First-principles data

With PET-OMAD-S (machine-learned potential), we obtain for tetragonal BAlP2 (space group P-4m2) a mean lattice thermal conductivity at 300 K of 49.58 W/(m K), a lattice thermal conductivity across the c axis at 300 K of 59.07 W/(m K), a lattice thermal conductivity along the c axis at 300 K of 30.61 W/(m K) and a mean lattice thermal conductivity at 300 K with a single isotope of each element of 50.32 W/(m K).
With PET-OMat-S (machine-learned potential), we obtain for cubic C (space group Fd-3m) (ε_biax = +1.6% in the (001) plane) a mean lattice thermal conductivity at 300 K of 1896 W/(m K), a lattice thermal conductivity across the c axis at 300 K of 1906 W/(m K), a lattice thermal conductivity along the c axis at 300 K of 1877 W/(m K) and a mean lattice thermal conductivity at 300 K with a single isotope of each element of 2698 W/(m K). In the lab, unstrained C (diamond, Fd-3m) shows a thermal conductivity of 2000 W/(m K) and a thermal conductivity of 2000 W/(m K) (293 K).
With PET-OMat-S (machine-learned potential), we obtain for cubic GaB3P4 (space group P-43m) a mean lattice thermal conductivity at 300 K of 78.29 W/(m K) and a mean lattice thermal conductivity at 300 K with a single isotope of each element of 85.51 W/(m K).
With PET-OMAD-S+D3(BJ) (machine-learned potential), we obtain for 2H-GeC (ε_biax = -1% in the (0001) plane) a mean lattice thermal conductivity at 300 K of 282.6 W/(m K), a lattice thermal conductivity across the c axis at 300 K of 294.0 W/(m K), a lattice thermal conductivity along the c axis at 300 K of 259.6 W/(m K) and a mean lattice thermal conductivity at 300 K with a single isotope of each element of 953.4 W/(m K).
With PET-OMat-S (machine-learned potential), we obtain for cubic TiNiSi (space group F-43m) (-1.2% uniaxial deformation along [001]) a mean lattice thermal conductivity at 300 K of 31.16 W/(m K), a lattice thermal conductivity across the c axis at 300 K of 30.64 W/(m K), a lattice thermal conductivity along the c axis at 300 K of 32.21 W/(m K) and a mean lattice thermal conductivity at 300 K with a single isotope of each element of 35.35 W/(m K).
With PET-OMat-S (machine-learned potential), we obtain for tetragonal LiBeP (space group P4/nmm) a mean lattice thermal conductivity at 300 K of 8.370 W/(m K), a lattice thermal conductivity across the c axis at 300 K of 10.17 W/(m K), a lattice thermal conductivity along the c axis at 300 K of 4.765 W/(m K) and a mean lattice thermal conductivity at 300 K with a single isotope of each element of 8.480 W/(m K).
With PET-MAD-S 1.6 (machine-learned potential), we obtain for LiF (space group Fm-3m) a mean lattice thermal conductivity at 300 K of 14.23 W/(m K) and a mean lattice thermal conductivity at 300 K with a single isotope of each element of 14.32 W/(m K). Experimentally, it has a thermal conductivity of 11.3 W/(m K) (300 K).
Calculations on antifluorite Na2Se (pressure: 1 GPa) with PET-OMat-S (machine-learned potential) yield a mean lattice thermal conductivity at 300 K of 4.660 W/(m K) and a mean lattice thermal conductivity at 300 K with a single isotope of each element of 4.715 W/(m K).
Calculations on rock salt BaSe (pressure: 2 GPa) with PET-OMAD-S (machine-learned potential) yield a mean lattice thermal conductivity at 300 K of 8.505 W/(m K) and a mean lattice thermal conductivity at 300 K with a single isotope of each element of 8.649 W/(m K).
With PET-OMat-S (machine-learned potential), we obtain for O3-NaScO2 a mean lattice thermal conductivity at 300 K of 9.727 W/(m K), a lattice thermal conductivity across the c axis at 300 K of 11.94 W/(m K), a lattice thermal conductivity along the c axis at 300 K of 5.300 W/(m K) and a mean lattice thermal conductivity at 300 K with a single isotope of each element of 9.731 W/(m K).
Calculations on tetragonal Li2Zn2AsP (space group P-4m2) ((2+2) SL) with PBEsol yield a mean lattice thermal conductivity at 300 K of 5.683 W/(m K), a lattice thermal conductivity across the c axis at 300 K of 5.905 W/(m K), a lattice thermal conductivity along the c axis at 300 K of 5.238 W/(m K) and a mean lattice thermal conductivity at 300 K with a single isotope of each element of 5.758 W/(m K).
Calculations on fluorite-type SrCl2 (space group Fm-3m) (-4.5% uniaxial deformation along [111]) with PET-OMat-S (machine-learned potential) yield a mean lattice thermal conductivity at 300 K of 1.770 W/(m K), a lattice thermal conductivity across the c axis at 300 K of 1.664 W/(m K), a lattice thermal conductivity along the c axis at 300 K of 1.982 W/(m K) and a mean lattice thermal conductivity at 300 K with a single isotope of each element of 1.777 W/(m K). Measurements on unstrained SrCl2 (Fm-3m) find a thermal conductivity of 2.2074 W/(m K) (ceramic, 299.01 K, 99% dense, hot pressed with 3 vol% TiO2, corrected for radiation and TiO2, radial heat flow), a thermal conductivity of 2.3 W/(m K) (300 K) and a thermal conductivity of 2.2074 W/(m K) (ceramic, 299.01 K, hot pressed with 3 vol% TiO2, corrected for TiO2 and radiation, radial heat flow).
Calculations on cubic BAs with PET-MAD-S 1.6 (machine-learned potential) yield a mean lattice thermal conductivity at 300 K of 1202 W/(m K) and a mean lattice thermal conductivity at 300 K with a single isotope of each element of 1372 W/(m K). In experiments on BAs (F-43m), the thermal conductivity is 1300 W/(m K) (zincblende, single crystal, 298 K, nearly defect-free).
Calculations on ilmenite-type MgSnO3 (space group R-3) with PET-OMat-S (machine-learned potential) yield a mean lattice thermal conductivity at 300 K of 9.977 W/(m K), a lattice thermal conductivity across the c axis at 300 K of 10.41 W/(m K), a lattice thermal conductivity along the c axis at 300 K of 9.103 W/(m K) and a mean lattice thermal conductivity at 300 K with a single isotope of each element of 10.19 W/(m K). Experimentally, MgSnO3 (phase not stated) has a thermal conductivity of 0.0761 W/(cm K) (317.3 K, bulk density 5.18 g/cm3, water absorption 0.26%).
With PET-MAD-S 1.6 (machine-learned potential), we obtain for rhombohedral ordered Ga0.25Al0.75N (space group R-3m) a mean lattice thermal conductivity at 300 K of 16.36 W/(m K), a lattice thermal conductivity across the c axis at 300 K of 19.12 W/(m K), a lattice thermal conductivity along the c axis at 300 K of 10.85 W/(m K) and a mean lattice thermal conductivity at 300 K with a single isotope of each element of 16.43 W/(m K).
With PBEsol, we obtain for zinc-blende ZnS (space group F-43m) a mean lattice thermal conductivity at 300 K of 40.44 W/(m K) and a mean lattice thermal conductivity at 300 K with a single isotope of each element of 46.91 W/(m K). Experiment gives it a thermal conductivity of 26.6 W/(m K) (sphalerite, single crystal, 273 K).
With PET-OMAD-S (machine-learned potential), we obtain for delafossite CuGaO2 (space group R-3m) a mean lattice thermal conductivity at 300 K of 15.79 W/(m K), a lattice thermal conductivity across the c axis at 300 K of 12.15 W/(m K), a lattice thermal conductivity along the c axis at 300 K of 23.09 W/(m K) and a mean lattice thermal conductivity at 300 K with a single isotope of each element of 16.03 W/(m K).
Calculations on calcite-type MgCO3 with PET-OMAD-S (machine-learned potential) yield a mean lattice thermal conductivity at 300 K of 16.58 W/(m K), a lattice thermal conductivity across the c axis at 300 K of 16.61 W/(m K), a lattice thermal conductivity along the c axis at 300 K of 16.52 W/(m K) and a mean lattice thermal conductivity at 300 K with a single isotope of each element of 16.94 W/(m K). In experiments on it, the thermal conductivity is 5.83 W/(m K) (magnesite), the thermal conductivity is 7.32 W/(m K) (polycrystal, 99% dense, 308 K, steady state) and the thermal conductivity is 7.95 W/(m K) (polycrystal, 99% dense, 308 K, measured on a machined disk).
Calculations on 2H-LiNbS2 (space group P63/mmc) (-1% uniaxial strain along [0001]) with PET-MAD-S 1.6 (machine-learned potential) yield a mean lattice thermal conductivity at 300 K of 15.90 W/(m K), a lattice thermal conductivity across the c axis at 300 K of 21.84 W/(m K), a lattice thermal conductivity along the c axis at 300 K of 4.035 W/(m K) and a mean lattice thermal conductivity at 300 K with a single isotope of each element of 16.16 W/(m K).
With PET-OMat-S (machine-learned potential), we obtain for rhombohedral K4BeP2 (space group R-3m) a mean lattice thermal conductivity at 300 K of 1.122 W/(m K), a lattice thermal conductivity across the c axis at 300 K of 1.089 W/(m K), a lattice thermal conductivity along the c axis at 300 K of 1.190 W/(m K) and a mean lattice thermal conductivity at 300 K with a single isotope of each element of 1.124 W/(m K).
Calculations on CaZn2As2 (space group P-3m1) with PET-OMAD-S+D3(BJ) (machine-learned potential) yield a mean lattice thermal conductivity at 300 K of 5.303 W/(m K), a lattice thermal conductivity across the c axis at 300 K of 5.918 W/(m K), a lattice thermal conductivity along the c axis at 300 K of 4.072 W/(m K) and a mean lattice thermal conductivity at 300 K with a single isotope of each element of 5.360 W/(m K).
With PET-MAD-S 1.6 (machine-learned potential), we obtain for ZB InP a mean lattice thermal conductivity at 300 K of 73.31 W/(m K) and a mean lattice thermal conductivity at 300 K with a single isotope of each element of 74.02 W/(m K). Experimentally, InP (F-43m) has a thermal conductivity of 68 W/(m K) (zincblende, 298 K).
With PET-OMAD-S+D3(BJ) (machine-learned potential), we obtain for half-Heusler ScNiSb (ε_biax = +1.5% in the (001) plane) a mean lattice thermal conductivity at 300 K of 13.63 W/(m K), a lattice thermal conductivity across the c axis at 300 K of 13.37 W/(m K), a lattice thermal conductivity along the c axis at 300 K of 14.18 W/(m K) and a mean lattice thermal conductivity at 300 K with a single isotope of each element of 13.98 W/(m K). Experiment gives unstrained ScNiSb (F-43m) a thermal conductivity of 8.1 W/(m K) (295 K, measured total).
Calculations on trigonal BaMg2Bi2 (space group P-3m1) with PET-MAD-S 1.6 (machine-learned potential) yield a mean lattice thermal conductivity at 300 K of 4.868 W/(m K), a lattice thermal conductivity across the c axis at 300 K of 4.869 W/(m K), a lattice thermal conductivity along the c axis at 300 K of 4.867 W/(m K) and a mean lattice thermal conductivity at 300 K with a single isotope of each element of 4.903 W/(m K).
With PET-OMat-S+D3(BJ) (machine-learned potential), we obtain for Sr2PI (space group R-3m) a mean lattice thermal conductivity at 300 K of 2.425 W/(m K), a lattice thermal conductivity across the c axis at 300 K of 2.733 W/(m K), a lattice thermal conductivity along the c axis at 300 K of 1.807 W/(m K) and a mean lattice thermal conductivity at 300 K with a single isotope of each element of 2.429 W/(m K).
Calculations on zinc-blende AlAs (space group F-43m) (-0.8% biaxial strain in the (111) plane) with PET-MAD-S 1.6 (machine-learned potential) yield a mean lattice thermal conductivity at 300 K of 90.85 W/(m K), a lattice thermal conductivity across the c axis at 300 K of 90.08 W/(m K), a lattice thermal conductivity along the c axis at 300 K of 92.40 W/(m K) and a mean lattice thermal conductivity at 300 K with a single isotope of each element of 90.85 W/(m K). Experimentally, unstrained AlAs (sphalerite, F-43m) has a thermal conductivity of 84 W/(m K) (300 K).
With PET-MAD-S 1.6 (machine-learned potential), we obtain for trigonal InAl2N3 (space group P-3m1) a mean lattice thermal conductivity at 300 K of 10.88 W/(m K), a lattice thermal conductivity across the c axis at 300 K of 11.07 W/(m K), a lattice thermal conductivity along the c axis at 300 K of 10.50 W/(m K) and a mean lattice thermal conductivity at 300 K with a single isotope of each element of 10.89 W/(m K).
Calculations on Cd2ZnSe3 (space group I-4m2) with PET-OMAD-S+D3(BJ) (machine-learned potential) yield a mean lattice thermal conductivity at 300 K of 4.769 W/(m K), a lattice thermal conductivity across the c axis at 300 K of 5.160 W/(m K) and a mean lattice thermal conductivity at 300 K with a single isotope of each element of 4.863 W/(m K). Experimentally, Cd2ZnSe3 (alloy, P63mc) has a thermal conductivity of 2.449 W/(m K) (295 K, photopyroelectric diffusivity and effusivity).
With PET-OMat-S (machine-learned potential), we obtain for tetragonal AlB2N3 (space group I-4m2) (ε_biax = -0.5% in the (100) plane) a mean lattice thermal conductivity at 300 K of 172.0 W/(m K), a lattice thermal conductivity across the c axis at 300 K of 199.4 W/(m K) and a mean lattice thermal conductivity at 300 K with a single isotope of each element of 184.2 W/(m K).
Calculations on cubic VFeP (space group F-43m) with PET-OMat-S (machine-learned potential) (remark: doubtful) yield a mean lattice thermal conductivity at 300 K of 56.22 W/(m K) and a mean lattice thermal conductivity at 300 K with a single isotope of each element of 57.28 W/(m K).
Calculations on cubic CdF2 with PET-OMAD-S+D3(BJ) (machine-learned potential) yield a mean lattice thermal conductivity at 300 K of 4.280 W/(m K) and a mean lattice thermal conductivity at 300 K with a single isotope of each element of 4.292 W/(m K). Measurements on CdF2 (Fm-3m) find a thermal conductivity of 4.4 W/(m K) (300 K, steady-state longitudinal heat flow).
With PET-OMAD-S+D3(BJ) (machine-learned potential), we obtain for zinc-blende BP (space group F-43m) a mean lattice thermal conductivity at 300 K of 475.9 W/(m K) and a mean lattice thermal conductivity at 300 K with a single isotope of each element of 529.9 W/(m K). In experiments on BP (F-43m), the thermal conductivity is 350 W/(m K) (300 K).